First-principles data

vacancy-ordered double perovskite Rb2HfBr6
functional: r²SCAN+rVV10
mean atomic volume: 32.8 Å³/atom

Zn2GeS4 in I-42m
functional: r²SCAN
mean atomic volume: 21.2 Å³/atom

rhombohedral TlYTe2 in #166
functional: r²SCAN+rVV10
mean atomic volume: 34.1 Å³/atom

rhombohedral NaBiSe2 in #166
functional: r²SCAN+rVV10
mean atomic volume: 26.4 Å³/atom

Cs2ZrCl6 in Fm-3m
functional: r²SCAN+rVV10
mean atomic volume: 30.5 Å³/atom
expt.: volume 31.50 Å³/atom (diffraction)

orthorhombic Mg2VN3 in #36
functional: r²SCAN
mean atomic volume: 12.0 Å³/atom

Na2TiCl6 in Fm-3m
functional: r²SCAN+rVV10
mean atomic volume: 23.9 Å³/atom

vacancy-ordered double perovskite K2TiCl6
functional: r²SCAN+rVV10
mean atomic volume: 25.2 Å³/atom
expt.: volume 26.08 Å³/atom (diffraction)

beta-KBiSe2
functional: r²SCAN+rVV10
mean atomic volume: 30.0 Å³/atom
expt.: volume 30.22 Å³/atom (298 K, diffraction)

rhombohedral Sr2BiCl in #166
functional: r²SCAN+rVV10
mean atomic volume: 34.6 Å³/atom

Rh5Ga2As in Pbam
functional: r²SCAN
mean atomic volume: 13.9 Å³/atom